Simulation summary

According to HISS+SOC, Sn6SiC (P3m1) has a volume of 27.5 Å³/atom.
According to MACE-MPA-0 (machine-learned potential), TiTaWRu (P4mm) has a volume of 16.0 Å³/atom.
According to GFN1-xTB (tight binding), ordered In0.25Ga0.75P0.75As0.25 (Amm2) (+1% strain along [001], no Poisson relaxation) has a lowest optical phonon at the zone centre (negative if imaginary) of 50.30 cm⁻¹.
According to HSE06 hybrid DFT, ordered Al0.5In0.5GaS2Se (P1) (+2.4% [010] uniaxial strain) has a theoretical band gap of 1.65 eV.
At the r2SCAN meta-GGA level, PbNaTeF (P4/nmm) (6 GPa) shows a lowest optical phonon at the zone centre (negative if imaginary) of 46.83 cm⁻¹, a mean electronic relative permittivity of 7.206 and a long-wavelength refractive index (mean over directions) of 2.684.
According to HISS, CuPt (Pm-3m) has a volume of 13.4 Å³/atom.
According to DFT-LDA, Ge2N2O (I4/mmm) has a volume of 13.4 Å³/atom. When Ge2N2O (Cmc21) is measured, the volume is 13.68 Å³/atom (diffraction).
At the SCAN+rVV10 level, ordered PbCdS1.5Te0.5 (Pm) shows an energy of formation of -0.52 eV/atom.
According to SOGGA, beta-ditantalum hydride (C222) has a density of states within about 0.2 eV of the Fermi level of 0.498 states/eV per atom, a mean Fermi velocity of 5.454 10⁵ m/s, a Drude plasma energy (mean over directions) of 6.117 eV and a resistivity times mean free path, ρλ (mean over directions) of 8.557 10⁻¹⁶ Ω m².
At the OFR2 level, Ni2TaMg (P4/mmm) shows a density of states within about 0.2 eV of the Fermi level of 0.554 states/eV per atom and a mean Fermi velocity of 3.989 10⁵ m/s.
At the HSE06 hybrid DFT level, Hf4PtCo (P4/mmm) shows a lowest optical phonon at the zone centre (negative if imaginary) of 61.47 cm⁻¹.
According to DFT (PBEsol), ordered KMg0.5Cd0.5P (P-4m2) has a bulk modulus of 33 GPa.
At the PBEsol+SOC level, Ga2Ni2La (I4/mmm) shows a density of states within about 0.2 eV of the Fermi level of 0.856 states/eV per atom.
According to DFT (PBEsol), V2PtSi2 (P4/mbm) (remark: without LO-TO splitting) has a top optical phonon of 523 cm-1.
At the r²SCAN0 level, chalcopyrite copper indium diselenide (I-42d) shows a theoretical band gap of 1.76 eV. In experiments on CuInSe2 (I-42d), the band gap is 1.05 eV (chalcopyrite, direct).
At the PET-MAD-S 1.6+D3(BJ) (machine-learned potential) level, LiBa2CuSb2 (P-6m2) shows a volume of 29.6 Å³/atom.